First-principles data

We ran PET-OMAD-S (machine-learned potential) on Sn$_{2}$Be$_{2}$SSe$_{3}$ (space group No. 156) (remark: without LO-TO splitting) and found that its highest optical phonon frequency at Γ is 507 1/cm.
We ran HISS+SOC on SnCd3Te4 (space group I-42m) and found that its calculated bandgap energy is 1.4 eV.
When In$_{6}$P$_{3}$AsSb$_{2}$ (space group No. 156) (uniaxial [1$\bar{1}$00] strain of -1.5%) is calculated with r2SCAN+D3(BJ)-ATM+SOC, the volume is 29 Å³ per atom.
When PbBrI (space group No. 12) is calculated with rVV10, the lowest zone-center optical phonon frequency (negative if imaginary) is 21.23 1/cm.
We ran MACE-MPA-0 (machine-learned potential) on CoAl$_{2}$ (space group No. 225) and found that its volume is 15 Å³ per atom.
When GaB$_{2}$As$_{2}$Sb (space group No. 44) is calculated with r2SCAN+rVV10, the average DOS within approximately ±0.2 eV of the Fermi level is 0.073 states/eV per atom.
When BaAu2GeTe4 (space group I222) is calculated with DFT (r2SCAN) (remark: doubtful: the gap is so narrow that the bands may be crossed or inverted), the calculated direct gap E$_{g}$,dir is 0.109 eV.
We ran optB88-vdW on PdSe2 (space group P21/c) (-1% biaxial strain in the (001) plane) and found that its volume is 22 Å³ per atom. As measured, unstrained PdSe2 (Pbca) has a volume of 21.20 Å³/atom (diffraction).
We ran DFT (r2SCAN) on MgSnBr6 (space group R-3) and found that its calculated bandgap energy is 1.6 eV.
We ran BLYP on BaVO$_{2}$H (space group No. 123) and found that its volume is 13 Å³ per atom.
We ran PET-OMat-S (machine-learned potential) on In$_{2}$AlAs$_{3}$ (space group No. 20) and found that its Θ$_{D}$ (elastic) is 270.4 K.
We ran PET-MAD-S 1.6 (machine-learned potential) on AlB3As4 (space group R3m) (at 10 GPa) and found that its volume is 15 Å³ per atom.